First-principles data

Compound; Space group; System; Method; Remark; Result; observed
Hg4SSe3; Pm, No. 6; -; PBEsol; doubtful; "G_VRH 13.71 GPa; Hill-averaged Young's modulus 37.85 GPa; ν (Hill average) 0.380; polycrystalline longitudinal sound velocity 2.998 km s⁻¹; isotropic aggregate V_S 1.317 km s⁻¹; elastic Debye temperature θ_D 145.6 K"; -
ScHfFe4; F-43m; -; PET-OMat-S (machine-learned potential); -; "G_VRH 69.00 GPa; Hill-averaged Young's modulus 171.5 GPa; C11 188.8 GPa; C12 72.38 GPa; C44 77.32 GPa"; -
half-Heusler YAuSn; -; -; PBE; -; "G_VRH 39.39 GPa; Hill-averaged Young's modulus 101.7 GPa; C11 126.6 GPa; C12 58.23 GPa; C44 43.30 GPa; ν (Hill average) 0.291"; -
Ta6AlSb; Pm-3; -; PET-OMAD-S (machine-learned potential); -; "G_VRH 80.05 GPa; Hill-averaged Young's modulus 209.0 GPa; C11 333.2 GPa; C12 102.2 GPa; C44 62.41 GPa; ν (Hill average) 0.306"; -
orthorhombic GeS; Pnma; -; rVV10; -; "G_VRH 19.11 GPa; Hill-averaged Young's modulus 47.48 GPa; ν (Hill average) 0.242"; -
ZnS; P6222, No. 180; -; LDA; -; "G_VRH 45.98 GPa; Hill-averaged Young's modulus 119.1 GPa; ν (Hill average) 0.295; polycrystalline longitudinal sound velocity 5.749 km s⁻¹; isotropic aggregate V_S 3.101 km s⁻¹; elastic Debye temperature θ_D 401.4 K"; "ZnS (F-43m): shear modulus 30.9 GPa (isotropic average of measured elastic constants), Poisson's ratio 0.318 (isotropic average of measured elastic constants); ZnS (cubic, F-43m): Debye temperature 315 K (300 K); ZnS (phase not stated): Young's modulus 75 GPa (CVD material); ZnS (sphalerite, F-43m): longitudinal speed of sound 5.38 km/s (isotropic polycrystal average), transverse speed of sound 2.56 km/s (mean value for mineral)"
TiZrS2Se2; P3m1, No. 156; -; PET-OMat-S+D3(BJ) (machine-learned potential); -; "G_VRH 27.18 GPa; Hill-averaged Young's modulus 66.57 GPa; C11 115.9 GPa; C12 28.14 GPa; C13 14.23 GPa; C33 50.65 GPa"; -
Cd5Zn3SSe7; R3m, No. 160; -; PET-OMat-S (machine-learned potential); -; "G_VRH 18.79 GPa; Hill-averaged Young's modulus 49.91 GPa; C11 76.01 GPa; C12 34.29 GPa; C13 31.73 GPa; C33 89.32 GPa"; -
HfTi5N6; P2/m, No. 10; -; PET-OMat-S (machine-learned potential); -; "G_VRH 150.6 GPa; Hill-averaged Young's modulus 379.4 GPa; ν (Hill average) 0.260; polycrystalline longitudinal sound velocity 8.173 km s⁻¹; isotropic aggregate V_S 4.657 km s⁻¹; elastic Debye temperature θ_D 715.3 K"; -
Ba2GaSbO6; P4/mmm, No. 123; -; LDA; -; "G_VRH 108.9 GPa; Hill-averaged Young's modulus 265.5 GPa; C11 312.2 GPa; C12 90.97 GPa; C13 91.57 GPa; C33 251.9 GPa"; -
Al3P2As; P3m1, No. 156; -; PET-MAD-S 1.6 (machine-learned potential); -; "G_VRH 44.55 GPa; Hill-averaged Young's modulus 111.6 GPa; C11 143.2 GPa; C12 45.84 GPa; C13 36.30 GPa; C33 154.2 GPa"; -
AlFe3O6; R3; -; SevenNet-0 (machine-learned potential); -; "G_VRH 78.02 GPa; Hill-averaged Young's modulus 202.0 GPa; C11 284.2 GPa; C12 126.1 GPa; C13 99.89 GPa; C33 261.5 GPa"; -
AlN; -; -; PET-OMAD-S+D3(BJ) (machine-learned potential); -; "G_VRH 118.8 GPa; Hill-averaged Young's modulus 298.1 GPa; total energy per atom referenced to the zinc-blende (B3) structure -22.99 meV/atom; ν (Hill average) 0.254; empirically estimated Vickers hardness 17.95 GPa; polycrystalline longitudinal sound velocity 10.44 km s⁻¹"; shear modulus 130 GPa, Young's modulus 320 GPa (ceramic, hot isostatically pressed), Poisson's ratio 0.25 (ceramic, hot-pressed), Vickers hardness 1225 kgf/mm² (hexagonal), longitudinal speed of sound 10.45 km/s (ceramic, sintered, 1-2% porosity, typical value)
AlB3N2P2; Amm2; -; PET-MAD-S 1.6 (machine-learned potential); -; "G_VRH 91.37 GPa; Hill-averaged Young's modulus 231.2 GPa"; -
ZrSe2; P21/c, No. 14; -; LDA; -; "G_VRH 30.43 GPa; Hill-averaged Young's modulus 76.93 GPa; ν (Hill average) 0.264; polycrystalline longitudinal sound velocity 3.909 km s⁻¹; isotropic aggregate V_S 2.214 km s⁻¹"; -
B5AlSb6; P3m1, No. 156; -; PET-OMAD-S (machine-learned potential); -; "G_VRH 50.10 GPa; Hill-averaged Young's modulus 126.0 GPa; C11 152.4 GPa; C12 49.42 GPa; C13 47.74 GPa; C33 188.5 GPa"; -
Ru2Ga; P63/mmc, No. 194; -; MACE-MPA-0 (machine-learned potential); -; "G_VRH 40.80 GPa; Hill-averaged Young's modulus 116.3 GPa; C11 335.9 GPa; C12 263.9 GPa; C13 178.0 GPa; C33 403.9 GPa"; -
YScInN3; P3m1; -; PBEsol; -; "G_VRH 106.0 GPa; Hill-averaged Young's modulus 267.0 GPa; C11 355.0 GPa; C12 112.6 GPa; C13 97.70 GPa"; -
zinc-blende GaN; F-43m, No. 216; -; PBE; -; "G_VRH 103.3 GPa; Hill-averaged Young's modulus 257.8 GPa; C11 252.5 GPa; C12 129.8 GPa; C44 146.3 GPa"; "C11 285 GPa (4.7 K, picosecond acoustics); GaN (F-43m): Young's modulus 293 GPa (film, Berkovich nanoindentation), C12 149 GPa (film, 515 nm, 295 K, surface Brillouin scattering), C44 157.7 GPa (film, 515 nm, 295 K, surface Brillouin scattering); GaN (wurtzite, P63mc): shear modulus 121 GPa (single crystal, indentation)"
HfZr2TiN4; Pmm2; -; PET-MAD-S 1.6 (machine-learned potential); -; "G_VRH 170.4 GPa; Hill-averaged Young's modulus 412.7 GPa; ν (Hill average) 0.211; polycrystalline longitudinal sound velocity 7.381 km s⁻¹; isotropic aggregate V_S 4.469 km s⁻¹; elastic Debye temperature θ_D 655.2 K"; -
trigonal Mg3Sb2; -; -; PBEsol; -; "G_VRH 19.26 GPa; Hill-averaged Young's modulus 50.63 GPa; C11 76.48 GPa; C12 39.54 GPa; C13 23.90 GPa"; shear modulus 15.7 GPa (resonant ultrasound spectroscopy), Young's modulus 41 GPa (approximate value)
YNbO4; Cmmm, No. 65; -; PET-OMat-S (machine-learned potential); -; "G_VRH 70.52 GPa; Hill-averaged Young's modulus 185.2 GPa"; -
TiGe; F-43m, No. 216; in the unit cell of PbGe; PBEsol; -; "G_VRH 7.30 GPa; Hill-averaged Young's modulus 18.84 GPa; C11 22.47 GPa; C12 11.30 GPa; C44 8.73 GPa"; -
MnFe2CoNi8; P4/mmm, No. 123; -; PET-OMat-S (machine-learned potential); -; "G_VRH 91.78 GPa; Hill-averaged Young's modulus 231.4 GPa; C11 226.4 GPa; C12 131.1 GPa; C13 123.7 GPa; C33 239.8 GPa"; -